| formula | space group | case | functional | remark | EA [eV] | expt. |
|---|---|---|---|---|---|---|
| (100)-oriented hafnium germanate surface | No. 65 | t_film = 12.9 Å | vdW-DF2 | - | 7.00 | - |
| ordered W0.5Mo0.5Se2 | No. 59 | free-standing 2D crystal, 2 layers thick | PBE+D3(BJ) | - | 3.84 | - |
| (110)-oriented B3 aluminum arsenide surface | - | t_film = 4.0 Å | DFT-r2SCAN | - | 3.62 | AlAs (F-43m): electron affinity = 3.5 eV (300 K) |
| (11-20)-oriented ordered Sc0.5In0.5N surface | No. 156 | t_film = 8.9 Å | DFT-PBE | - | 3.37 | - |
| ordered GaTe0.5Se0.5 | No. 160 | free-standing 2D crystal, layer number N = 1 | DFT-PBE | doubtful | 3.81 | - |
| 2H-tungsten disulfide | No. 194 | free-standing 2D crystal, 2 layers thick | HSE06@PBE | - | 3.58 | WS2 (R3m): electron affinity = 3.62 eV (film, 1 layer, inverse photoemission with UPS) |
| (001)-oriented B1 potassium fluoride surface | - | t_film = 16.0 Å | PBE+D4 | - | 0.65 | - |
| (11-20)-oriented Be4CdS3Se2 surface | No. 160 | t_film = 3.6 Å | DFT-HSE06 | - | 2.85 | - |
| In2AlP3 (indium aluminum phosphide) | No. 9 | (010) surface plane, t_film = 3.5 Å | DFT-PBEsol | - | 3.40 | - |
| (100)-oriented tetragonal hafnium oxide surface | - | t_film = 19.5 Å | DFT (LDA) | - | 2.18 | HfO2 (phase not stated): electron affinity = 2.7 eV |
| TiSnO4 (titanium tin oxide) | No. 65 | (010) surface plane, t_film = 10.1 Å | DFT-PBE | - | 5.63 | - |
| InSb3Se3Te3 | No. 8 | free-standing 2D crystal, 2 layers thick | PBE+D3(BJ) | doubtful | 4.97 | - |
| (010)-oriented tantalum pentoxide surface | No. 65 | t_film = 13.1 Å | DFT-r2SCAN | - | 4.59 | Ta2O5 (phase not stated): electron affinity = 3.3 eV |
| (100)-oriented strontium magnesium tungstate surface | No. 87 | t_film = 5.6 Å | DFT-PBE | - | 2.07 | - |
| Ge2Bi3SbTe8 | No. 6 | free-standing 2D crystal, 2 layers thick | r2SCAN+rVV10 | doubtful | 4.21 | - |
| (110)-oriented chalcopyrite silver gallium selenide surface | - | t_film = 6.3 Å | DFT-PBEsol | - | 4.44 | - |
| Bi2Te2Se | R3m | sheet, 2 layers | DFT (LDA) | doubtful | 4.30 | - |
| NaAlO2 | Pna21 | (010) surface, 3.5 Å film | HSE06@PBE | - | 2.47 | - |
| α-tin monoxide | No. 129 | free-standing 2D crystal, layer number N = 1 | PBEsol+D3(BJ) | - | 2.28 | SnO (P4/nmm): electron affinity = 3.8 eV (printed film about 4 nm thick, UPS) |
| (110)-oriented ordered Ge0.5Si0.5O2 surface | No. 109 | t_film = 6.5 Å | r2SCAN+rVV10 | - | 5.09 | - |
| (100)-oriented BAl2P2As surface | No. 44 | t_film = 5.5 Å | DFT-PBE | - | 5.09 | - |
| orthorhombic tin selenide | No. 62 | free-standing 2D crystal, 3 layers thick | DFT-r2SCAN | - | 3.52 | SnSe (orthorhombic (GeS-type, Pnma)): electron affinity = 4.03 eV ((100) face, photoemission plus optical absorption) |
| RbBiO2 (rubidium bismuth oxide) | No. 15 | (001) surface plane, t_film = 10.1 Å | r2SCAN+D3(BJ) | - | 2.07 | - |
| aluminum nitride | - | slab model of the (0001) surface, thickness of about 15 Å, with substitution of the outermost Al by In | DFT-PBEsol | - | 2.20 | - |
| HfSeS | P3m1 | sheet, 4 layers | PBE+D3(BJ) | doubtful | 5.05 | - |
| ordered PtS0.5Se1.5 | No. 8 | free-standing 2D crystal, layer number N = 1 | r2SCAN+rVV10 | doubtful | 4.62 | - |
| (11-20)-oriented CuPt-ordered Ga0.5Al0.5As surface | - | t_film = 18.0 Å | DFT-r2SCAN | - | 4.19 | - |
| (11-20)-oriented ordered In0.5Ga0.5Sb surface | No. 156 | t_film = 9.1 Å | PBEsol+D3 | - | 3.72 | - |
| (10-10)-oriented ordered Mg0.5Zn0.5Se surface | No. 186 | t_film = 10.8 Å | DFT (LDA) | - | 4.77 | - |
| (110)-oriented cristobalite-like germanium diselenide surface | No. 122 | t_film = 6.1 Å | DFT-r2SCAN | - | 4.30 | - |
| antimony telluride | - | free-standing 2D crystal | PBE+D4 | - | 4.35 | - |
| (11-20)-oriented In2NP surface | No. 156 | t_film = 3.9 Å | PBE+D3 | - | 3.91 | - |